{"formula": "RuRh", "sg": "R-3m", "xc": "DFT (PBEsol)", "density [g/cm³]": 12.62, "mean distance to the nearest neighbour [Å]": 2.660, "lattice constant a [Å]": 2.660, "lattice constant c [Å]": 13.13, "mean distance from the Rh site to its 12 nearest neighbours [Å]": 2.667}
{"formula": "BaClI", "sg": "P4/nmm", "xc": "DFT (PBEsol)", "density [g/cm³]": 4.878, "mean distance to the nearest neighbour [Å]": 3.232, "lattice constant a [Å]": 4.913, "lattice constant c [Å]": 8.453, "mean distance from the Cl site to its 4 nearest neighbours [Å]": 3.076, "measured": "BaClI (Pnma): density 4.6 g/cm³ (Eu-doped)"}
{"formula": "pyrite PtP2", "xc": "DFT (PBEsol)", "density [g/cm³]": 9.247, "mean distance to the nearest neighbour [Å]": 2.254, "lattice constant a [Å]": 5.694, "mean distance from the Pt site to its 6 nearest neighbours [Å]": 2.389, "measured": "density 9.01 g/cm³ (298 K), a = 5.69 Å (C2 (pyrite type), diffraction)"}
{"formula": "InSc2N3", "sg": "I-4m2", "xc": "DFT (PBEsol)", "density [g/cm³]": 4.680, "mean distance to the nearest neighbour [Å]": 2.102, "lattice constant a [Å]": 3.479, "lattice constant c [Å]": 14.47, "mean distance from the Sc site to its 4 nearest neighbours [Å]": 2.093}
{"formula": "RuPtAgTi", "sg": "F-43m", "xc": "DFT (PBEsol)", "density [g/cm³]": 12.51, "mean distance to the nearest neighbour [Å]": 2.690, "lattice constant a [Å]": 6.213, "mean distance from the Ti site to its 8 nearest neighbours [Å]": 2.690}
{"formula": "Mg3P2", "sg": "P-3m1", "xc": "DFT (PBEsol)", "density [g/cm³]": 2.332, "mean distance to the nearest neighbour [Å]": 2.579, "lattice constant a [Å]": 4.137, "lattice constant c [Å]": 6.481, "mean distance from the P site to its 7 nearest neighbours [Å]": 2.671, "measured": "Mg3P2 (anti-Mn2O3 type, Ia-3): density 2.06 g/cm³ (298 K)"}
{"formula": "LuNiBC", "sg": "P4/nmm", "xc": "DFT (PBEsol)", "density [g/cm³]": 9.574, "mean distance to the nearest neighbour [Å]": 1.842, "lattice constant a [Å]": 3.452, "lattice constant c [Å]": 7.465, "mean distance from the Lu site to its 5 nearest neighbours [Å]": 2.418}
{"formula": "Ti2CN", "sg": "P4/mmm", "xc": "DFT (PBEsol)", "density [g/cm³]": 5.275, "mean distance to the nearest neighbour [Å]": 2.124, "lattice constant a [Å]": 3.004, "lattice constant c [Å]": 4.249, "mean distance from the Ti site to its 6 nearest neighbours [Å]": 2.124}
{"formula": "vacancy-ordered double perovskite Cs2TiCl6", "case": "(001) biaxial strain, ε = -0.8%", "xc": "DFT (r2SCAN)", "density [g/cm³]": 3.212, "mean distance to the nearest neighbour [Å]": 2.637, "shortest distance from Cl to its first shell of neighbours [Å]": 2.354, "longest distance from Cl to its first shell of neighbours [Å]": 2.359, "strain normal to the (001) plane [%]": 0.801, "measured": "unstrained Cs2TiCl6 (Fm-3m): density 3.28 g/cm³ (298 K)"}
{"formula": "YP6", "sg": "Pm-3m", "xc": "DFT (r2SCAN)", "density [g/cm³]": 2.554, "mean distance to the nearest neighbour [Å]": 2.321, "lattice constant a [Å]": 5.632, "mean distance from the P site to its 5 nearest neighbours [Å]": 2.446}
{"formula": "RbAgBr2", "sg": "P4/mmm", "xc": "DFT (PBEsol)", "density [g/cm³]": 4.770, "mean distance to the nearest neighbour [Å]": 3.120, "mean distance from Rb to its 6 nearest neighbours [Å]": 3.132, "mean distance from Ag to its 6 nearest neighbours [Å]": 3.132}
{"formula": "AuCuAl2", "sg": "P2/m", "xc": "DFT (PBEsol)", "density [g/cm³]": 8.754, "mean distance to the nearest neighbour [Å]": 2.608, "lattice constant a [Å]": 4.446, "lattice constant b [Å]": 3.022, "lattice constant c [Å]": 4.756, "β of the conventional cell [°]": 111.0}
{"formula": "MgCd3O4", "sg": "Pm-3m", "xc": "DFT (PBEsol)", "density [g/cm³]": 7.136, "mean distance to the nearest neighbour [Å]": 2.313, "lattice constant a [Å]": 4.626, "mean distance from Cd to its 6 nearest neighbours [Å]": 2.313, "mean distance from Mg to its 6 nearest neighbours [Å]": 2.313}
{"formula": "NaCl-type ScAs", "case": "(001) biaxial strain, ε = +1%", "xc": "DFT (PBEsol)", "density [g/cm³]": 4.943, "mean distance to the nearest neighbour [Å]": 2.697, "shortest distance from As to its first shell of neighbours [Å]": 2.697, "longest distance from As to its first shell of neighbours [Å]": 2.732, "strain normal to the (001) plane [%]": -0.294}
{"formula": "SrPbW2O8", "sg": "I-4", "xc": "DFT (PBEsol)", "density [g/cm³]": 7.461, "mean distance to the nearest neighbour [Å]": 1.928, "lattice constant a [Å]": 5.444, "lattice constant c [Å]": 11.87, "mean distance from Pb to its 8 nearest neighbours [Å]": 2.602, "mean distance from Sr to its 8 nearest neighbours [Å]": 2.582}
{"formula": "CaCu2Si2", "sg": "I4/mmm", "xc": "DFT (PBEsol)", "density [g/cm³]": 4.697, "mean distance to the nearest neighbour [Å]": 2.510, "lattice constant a [Å]": 4.014, "lattice constant c [Å]": 9.799, "mean distance from the Ca site to its 16 nearest neighbours [Å]": 3.121, "measured": "a = 4.04, c = 10 Å (ThCr2Si2 type)"}
{"formula": "pyrite-type PtAs2", "xc": "DFT (PBEsol)", "density [g/cm³]": 10.70, "mean distance to the nearest neighbour [Å]": 2.451, "lattice constant a [Å]": 5.983, "mean distance from the As site to its 4 nearest neighbours [Å]": 2.479, "measured": "density 10.58 g/cm³ (sperrylite, natural crystal), a = 5.975 Å (cubic pyrite, powder X-ray diffraction refinement)"}
{"formula": "RbLaS2", "sg": "R-3m", "xc": "DFT (PBEsol)", "density [g/cm³]": 4.023, "mean distance to the nearest neighbour [Å]": 3.003, "lattice constant a [Å]": 4.269, "lattice constant c [Å]": 22.64, "mean distance from the Rb site to its 6 nearest neighbours [Å]": 3.350, "measured": "a = 4.296 Å (X-ray diffraction)"}
{"formula": "L12 PdPt3", "xc": "DFT (r2SCAN)", "density [g/cm³]": 18.89, "mean distance to the nearest neighbour [Å]": 2.780, "lattice constant a [Å]": 3.932, "mean distance from Pd to its 12 nearest neighbours [Å]": 2.780, "mean distance from Pt to its 12 nearest neighbours [Å]": 2.780}
{"formula": "CaHgO2", "sg": "R-3m", "xc": "DFT (PBEsol)", "density [g/cm³]": 6.598, "mean distance to the nearest neighbour [Å]": 2.071, "lattice constant a [Å]": 3.568, "lattice constant c [Å]": 18.67, "mean distance from the Ca site to its 6 nearest neighbours [Å]": 2.352}
{"formula": "rock-salt YSe", "case": "(001) biaxial strain, ε = +1%", "xc": "DFT (PBEsol)", "density [g/cm³]": 5.945, "mean distance to the nearest neighbour [Å]": 2.840, "shortest distance from Se to its first shell of neighbours [Å]": 2.840, "longest distance from Se to its first shell of neighbours [Å]": 2.873, "strain normal to the (001) plane [%]": -0.153}
{"formula": "LaVBN", "sg": "P4/nmm", "xc": "DFT (PBEsol)", "density [g/cm³]": 6.462, "mean distance to the nearest neighbour [Å]": 1.958, "lattice constant a [Å]": 3.629, "lattice constant c [Å]": 8.377, "mean distance from the V site to its 4 nearest neighbours [Å]": 2.380}
{"formula": "K3AuO", "sg": "Pm-3m", "case": "-1.5% biaxial strain in the (001) plane", "xc": "DFT (r2SCAN)", "density [g/cm³]": 3.933, "mean distance to the nearest neighbour [Å]": 2.799, "shortest distance from K to its first shell of neighbours [Å]": 2.575, "longest distance from K to its first shell of neighbours [Å]": 2.629, "strain normal to the (001) plane [%]": 0.553}
{"formula": "BaAlGe", "sg": "I41md", "xc": "DFT (PBEsol)", "density [g/cm³]": 4.847, "mean distance to the nearest neighbour [Å]": 2.832, "lattice constant a [Å]": 4.614, "lattice constant c [Å]": 15.25, "mean distance from the Ba site to its 12 nearest neighbours [Å]": 3.479}